First-principles data

* Zn$_3$S$_2$Se (P3m1), under biaxial strain of +2.4% in the (11$\bar{2}$0) plane, other dimensions fixed: HSE06@PBE theoretical band gap 2.1 eV
* K$_4$SrSe$_2$F$_2$ (P4/mmm), uniaxial [001] strain of +2.4%, laterally clamped: PBE0@PBE theoretical band gap 2.9 eV
* SnGe$_3$SSe$_3$ (Pm), uniaxial [010] strain of +3.6%, laterally clamped: HSE06@PBE theoretical band gap 1.3 eV
* double perovskite MgLa$_2$TiO$_6$: vdW-DF2 theoretical band gap 3.2 eV
* Sc$_2$In$_2$SeTe$_5$, two-dimensional (2D) nanosheet: DFT-HSE06 (remark: doubtful: the step to a band edge, which was taken from another method's bands, may not hold here) theoretical band gap 0.9 eV
* copper(I) chromite (C2/m), under biaxial strain of +1% in the (001) plane, other dimensions fixed: DFT-HSE06 theoretical band gap 3.2 eV [experimental value: unstrained CuCrO2 (R-3m): band gap = 3.2 eV]
* TaNb$_2$C$_3$ (P$\bar{3}$m1), +2.4% uniaxial deformation along [0001]: DFT-PBE theoretical band gap 0.0 eV
* CaMgNH (I4$_1$md): r2SCAN0 theoretical band gap 3.7 eV
* Al$_2$B$_4$N$_3$P$_3$ (Cm): DFT (LDA) theoretical band gap 0.0 eV
* SnSi$_2$Ge$_3$ (I$\bar{4}$m2), +2.4% [100]/[001] shear strain: DFT-PBE (remark: doubtful: the gap is so narrow that the bands may be crossed or inverted) theoretical band gap 0.0 eV
* Sr$_2$CuO$_2$Br$_2$ (I4/mmm), under biaxial strain of +2.4% in the (100) plane, other dimensions fixed: PBE+D4 theoretical band gap 0.0 eV
* In$_2$SeS (R3m): GW (G₀W₀@PBE) theoretical band gap 1.1 eV
* lead monoselenide (P6$_3$/mmc): rVV10 theoretical band gap 1.1 eV [experimental value: PbSe (halite, Fm-3m): band gap = 0.27 eV]
* Sc2GaN3 (P-3m1): DFT-PBE theoretical band gap 0.8 eV
* GaAl$_2$N$_3$ (P3m1): DFT (LDA) theoretical band gap 3.0 eV [experimental value: GaAl2N3 (alloy, P63mc): band gap = 4.87 eV (film, optical transmittance and reflectance)]
* MgSnO$_2$ (P4mm): HSE06@PBE theoretical band gap 2.3 eV
* InBiF4 (Cmmm): DFT-r2SCAN theoretical band gap 1.5 eV
* Au$_4$PbP$_{10}$ (R3m): WC theoretical band gap 0.0 eV
* lanthanum yttriate (P3m1): DFT-HSE06 theoretical band gap 5.6 eV
* Na2WS4 (Fd-3m): HSE06@PBE theoretical band gap 2.8 eV
* YInSc$_5$N$_7$ (Cm): DFT-PBE theoretical band gap 0.4 eV
* GeSi$_2$N$_4$ (Cc): PBE0@PBE theoretical band gap 5.5 eV
* InNbO4 (Cmmm): HSEsol theoretical band gap 3.5 eV
* Al2CO (P-6m2), at 6 GPa: GW (G₀W₀@PBE) theoretical band gap 3.5 eV